Ga$_4$GeP$_2$Se (I$\bar{4}$2m) | evGW@r2SCAN | calculated smallest direct gap: 2.119 eV
CuAu-ordered CuInS$_2$, +1.5% biaxial strain in the (110) plane | hybrid DFT (HSE06) | calculated smallest direct gap: 1.137 eV | energy relative to the unstrained cell: 2.078 meV/atom | mean in-plane stress, positive in tension: 1.019 GPa [measured: unstrained CuInS2 (chalcopyrite, I-42d): band gap = 1.54 eV]
β-cristobalite SiO2 (I-42d), +0.8% biaxial strain in the (001) plane | hybrid DFT (HSE06) | calculated smallest direct gap: 7.539 eV | energy relative to the unstrained cell: 0.086 meV/atom | mean in-plane stress, positive in tension: 0.479 GPa [measured: unstrained SiO2 (P42/mnm): optical gap = 8.75 eV (single crystal, 290 K, optical absorption threshold)]
Mg2Sc2MoWO8 (C2/m), at 15 GPa | r2SCAN+D3(BJ)-ATM (remark: not the ground state) | calculated smallest direct gap: 0.524 eV
Ag$_3$PS$_4$ (P$\bar{4}$3m) | hybrid DFT (HSE06) | calculated smallest direct gap: 1.963 eV | hole mass (harmonic mean over directions): 0.733 m_e | shear modulus (Hill average): 14.04 GPa | Young's modulus (Hill average): 38.59 GPa | elastic constant C11: 67.20 GPa | elastic constant C12: 43.12 GPa [measured: Ag3PS4 (Pmn21): band gap = 2.43 eV (powder, diffuse reflectance)]
F$_6$Na$_2$Te (P$\bar{3}$1m) | DD-RSH-CAM | calculated smallest direct gap: 8.161 eV
CsI$_3$Sr (Cmcm) | RS-DDH | calculated smallest direct gap: 6.069 eV
AgGaSe$_4$Zn$_2$ (I$\bar{4}$2m), +2.4% uniaxial strain along [110] | hybrid DFT (HSE06) | calculated smallest direct gap: 1.724 eV | energy relative to the unstrained cell: 2.802 meV/atom | uniaxial stress, positive in tension: 1.546 GPa
AsBrTe (P6$_3$mc), on the lattice of TeAsCl | DD-r2SCANH | calculated smallest direct gap: 1.326 eV
ilmenite LiNbO$_3$, +1% biaxial strain in the (0001) plane | hybrid DFT (HSE06) | calculated smallest direct gap: 5.472 eV [measured: unstrained LiNbO3 (R3c): smallest direct gap = 4.12 eV (optical absorption)]
rhombohedral BaO$_3$Ti, +1% biaxial strain in the (10-10) plane | DFT (PBEsol) | calculated smallest direct gap: 2.610 eV [measured: unstrained BaO3Ti (P4mm): smallest direct gap = 3.05 eV (298 K, optical absorption)]
Mg$_4$SSe$_3$ (Cm) | GW (G₀W₀@HSE06) | calculated smallest direct gap: 4.740 eV